DFT results

r2SCAN meta-GGA predicts that IrGe in Pnma (biaxial ε_∥ = +1%, (001) plane) has a distance from iridium to the furthest atom in its first coordination sphere of 3.171 angstrom and an out-of-plane strain ε_⊥ for the (001) orientation of -1.087 %.
MACE-MPA-0 (machine-learned potential) gives InAlO3 in Cm a mean atomic volume of 11.8 Å3/atom.
GGA-PBEsol gives RuTaO4 in Cmmm (at 15 GPa) a D(E) averaged from about 0.2 eV below to about 0.2 eV above E_F of 0.577 states/eV per atom.
GGA-PBEsol gives AlBNAs in P3m1 a lowest optical phonon frequency at Γ (imaginary shown as negative) of 130.3 cm⁻¹.
GGA-PBE gives CrWMoC2 in R3m (with the lattice vectors of TiWMoC2) a mean nearest-neighbour distance of 2.092 angstrom and an average distance from the Cr site to its 3 nearest neighbors of 1.969 angstrom.
r2SCAN meta-GGA gives In2AlP3 in P3m1 (with the lattice vectors of In2AlAs3) a mean nearest-neighbour distance of 2.538 angstrom and an average distance from the P site to its 4 nearest neighbors of 2.584 angstrom.
r2SCAN meta-GGA gives CsCl-type InRh in Pm-3m a theoretical E_gap of 0.00 eV.
MACE-MPA-0 (machine-learned potential) predicts that K2NaCl3 in P-3m1 (biaxial ε_∥ = +0.75%, (0001) plane) has a mean atomic volume of 29.6 Å3/atom.
GGA-PBEsol predicts that CoCuAl3 in I4mm has a density of 5.231 g/cm^3, a mean nearest-neighbour distance of 2.492 angstrom, a lattice parameter a of 2.839 angstrom, a unit-cell parameter c of 16.02 angstrom and an average distance from the Co site to its 13 nearest neighbors of 2.608 angstrom.
r²SCAN+rVV10 gives ZrHf2S4Se2 in P3m1 (biaxial ε_∥ = +0.5%, (0001) plane) a hole conductivity effective mass (directional harmonic mean) of 0.338 mₑ.
PET-OMat-S (machine-learned potential) gives Cs3NbAl2Ge3 in P-62m a compression modulus of 27 GPa.
GGA-PBEsol predicts that NiSi in Pmmn (+1.5% uniaxial strain along [010], other dimensions held) has a mean nearest-neighbour distance of 2.333 angstrom, a min. Si–1NN distance of 2.333 angstrom and a distance from silicon to the furthest atom in its first coordination sphere of 2.384 angstrom.
GGA-PBE gives zinc blende SnC in F-43m a mean atomic volume of 16.5 Å3/atom.
GGA-PBE gives TaVO5 in P21/m (-2% biaxial strain in the (100) plane) a theoretical E_g^dir of 1.976 eV.
DFT-LDA predicts that IrAl3 in R-3m (-0.8% uniaxial strain along [1-100]) (remark: doubtful) has an average electron speed at the Fermi level of 6.375 10⁵ m/s.
GGA-PBE gives MnFePt3Ni3 in P-4m2 (+1.5% biaxial strain in the (001) plane) a magnetization M of 1.25 μ_B/atom.
GGA-PBE gives YFe3 in R-3m (biaxial ε_∥ = -0.8%, (0001) plane) a mean atomic volume of 15.0 Å3/atom.
GGA-PBE gives RbK2Mn2F7 in I4/mmm (biaxial ε_∥ = +1.5%, (001) plane) (remark: not the ground state) an out-of-plane strain ε_⊥ for the (001) orientation of -1.199 %.
PBE+D3(BJ) predicts that cubic perovskite LaAlO3 has an electron effective mass of 0.57 mₑ.
GGA-PBEsol gives CrB-type CuZr (uniaxial strain ε = +2% along [001]) a D(E) averaged from about 0.2 eV below to about 0.2 eV above E_F of 0.962 states/eV per atom, an average electron speed at the Fermi level of 2.345 10⁵ m/s, a strain energy per atom of 2.786 meV/atom and a σ (uniaxial, tension positive) of 2.735 GPa.
PET-OMat-S (machine-learned potential) gives NaCaAlAs2 in Pmmm (remark: doubtful: it relaxed to a cell whose proportions differ from the given one's by over 8%) a mean atomic volume of 29.3 Å3/atom.
PBEsol+SOC predicts that fcc Pb has a mean atomic volume of 30.1 Å3/atom. In experiments on it, the volume is 30.32 Å³/atom (diffraction).
SCAN gives rock-salt ScN in Fm-3m (+2.4% biaxial strain in the (001) plane, other dimensions held) a strain energy per atom of 16.06 meV/atom and an average in-plane normal stress (+ tensile, − compressive) of 10.68 GPa.
MACE-MPA-0 (machine-learned potential) predicts that Ir2CoNi5Si8 in Pm (uniaxial strain ε = -2% along [010]) has a mean atomic volume of 12.6 Å3/atom.